DFT results

According to r²SCAN, LuI$_{3}$O$_{9}$ (space group P2$_{1}$/c, No. 14) (in the unit cell of EuI$_{3}$O$_{9}$) has a Hill-averaged shear modulus G$_{H}$ of 24.65 GPa, a modulus of elasticity (Hill average) of 55.32 GPa, a Poisson's ratio (Hill) of 0.122, a v$_{L}$ (polycrystal) of 3.117 km s⁻¹ and a polycrystalline transverse sound velocity of 2.045 km s⁻¹.
At the WC level, Ba$_{2}$Ag$_{6}$In (space group P$\bar{3}$m1, No. 164) shows a cell volume per atom of 23.9 Å³/atom.
At the EAM (force field) level, FePtPdNi (space group Pmm2, No. 25) (biaxially strained by -3.6% in the (100) plane, cell otherwise fixed) shows an elastic strain energy of 47.17 meV per atom and a direction-averaged in-plane stress σ$_{ip}$ (positive for tension) of -17.83 GPa.
According to DSH, ZrSn$_{2}$O$_{6}$ (space group P$\bar{3}$1m, No. 162) has a calculated E$_{g}$^dir of 5.935 eV.
According to r²SCAN, Ba2TiNbO6 (space group P4/mmm) has a cell volume per atom of 13.3 Å³/atom.
According to PET-OMat-S (machine-learned potential), caesium iodate (CsIO$_{3}$) (space group R3m, No. 160) has a cell volume per atom of 21.9 Å³/atom. Experiment gives it a volume of 20.37 Å³/atom (296 K, diffraction).
At the GGA-PBEsol level, MgCd$_{2}$HgSe$_{4}$ (space group P3m1, No. 156) shows a calculated E$_{g}$^dir of 0.287 eV.
According to LDA+U, CsInVCl$_{6}$ (space group P312, No. 149) (90° spin-spiral state) has a highest spin magnetic moment among all atomic sites of 2.376 μ_B and a total energy difference ΔE relative to the FM-initialised state of 0.005 meV per V atom.
According to MACE-MPA-0 (machine-learned potential), Cs$_{3}$MoO$_{3}$H$_{3}$ (space group R3, No. 146) has a cell volume per atom of 21.4 Å³/atom.
At the GGA-PBEsol level, TiCo (space group Pm-3m) (-2% biaxial strain in the (110) plane) shows an electronic density of states near the Fermi level (within about 0.2 eV) of 1.158 states/eV per atom, an average electron speed at the Fermi level of 3.262 10⁵ m/s, a spin polarization near the Fermi level of 7.18 %, a highest spin magnetic moment among all atomic sites of 0.668 μ_B, an elastic strain energy of 8.759 meV per atom and a direction-averaged in-plane stress σ$_{ip}$ (positive for tension) of -5.296 GPa.
According to HSE12s, La$_{2}$SnBr$_{2}$ (space group P$\bar{3}$m1, No. 164) has a calculated band gap E$_{g}$ of 0.31 eV.
According to RPA@r2SCAN, zinc-blende cobalt mononitride has a formation energy per atom of 0.35 eV atom⁻¹.
According to r2SCAN+rVV10, VCu$_{6}$In (space group P4/mmm, No. 123) (remark: not the ground state) has a magnetic moment of 0.30 μB per atom.
According to GGA-PBEsol, Nb$_{6}$Pd$_{7}$ (space group R$\bar{3}$m, No. 166) has an electronic density of states near the Fermi level (within about 0.4 eV) of 1.052 states/eV per atom.
According to BEEF-vdW, ZrTi$_{4}$Ir (space group C2/m, No. 12) (ε$_{biax}$ = +0.75% in the (001) plane) has an electronic density of states near the Fermi level (within about 0.2 eV) of 1.243 states/eV per atom, an elastic strain energy of 0.958 meV per atom and a direction-averaged in-plane stress σ$_{ip}$ (positive for tension) of 1.591 GPa.
At the r²SCAN level, BaSrMg2In6 (space group C222) (-4.5% biaxial strain in the (001) plane) shows a lattice parameter a of 6.435 angstrom, a unit-cell parameter b of 12.08 angstrom, a cell parameter along the c axis of 6.977 angstrom, a ρ of 5.892 g/cm3, an average distance from each atom to its closest neighbor of 2.955 angstrom and a shortest Ba nearest-neighbour distance of 3.501 angstrom.